formula & symmetry & experiment & method & atomic volume [Å3/atom] \\
\hline
Al$_{4}$H$_{3}$Si$_{4}$Sr$_{4}$ & P3m1, no. 156 & - & DFT (r2SCAN) & 20.3 \\
BH$_{2}$N & Cmc2$_{1}$, no. 36 & BH2N (P43212): volume = 10.14 Å³/atom (diffraction) & r2SCAN+D4 & 6.1 \\
BaPtCl$_{6}$ (barium platinum chloride) & R-3m, no. 166 & - & r2SCAN+D3 & 25.5 \\
Na$_{4}$GaGe (sodium gallium germanide) & P4/nmm, no. 129 & - & DFT (r2SCAN) & 29.8 \\
BiAuS$_{2}$ (bismuth gold sulfide) & Fd-3m, no. 227 & - & r2SCAN+D4 & 21.6 \\
Br$_{4}$I$_{2}$Rb$_{2}$Te & I4/m, no. 87 & - & r2SCAN+rVV10 & 37.0 \\
scacchite (Cl$_{2}$Mn) & R-3m, no. 166 & - & r2SCAN+rVV10 & 22.5 \\
Li3NiNCl & Pmm2 & - & DFT (r2SCAN) & 14.1 \\
CaMgN & R-3m & - & r2SCAN+rVV10 & 17.1 \\
2H-MoSSe & P6$_{3}$mc, no. 186 & - & DFT (r2SCAN) & 20.2 \\
CaMg2Pt2 & I4/mmm & - & DFT (r2SCAN) & 20.4 \\
S$_{4}$SbTa$_{2}$ & R3m, no. 160 & - & DFT (r2SCAN) & 20.5 \\
Rb2(N3)Br & R-3m & - & DFT (r2SCAN) & 29.8 \\
O$_{4}$SbTa & P-1, no. 2 & O4SbTa (Pnna): volume = 13.37 Å³/atom (diffraction) & DFT (r2SCAN) & 13.7 \\
Br$_{3}$Cl$_{2}$Cs & P6$_{3}$/mmc, no. 194 & - & r2SCAN+rVV10 & 35.1 \\
LiF (lithium fluoride) & P6$_{3}$/mmc, no. 194 & LiF (Fm-3m): volume = 8.17 Å³/atom (diffraction) & DFT (r2SCAN) & 9.3 \\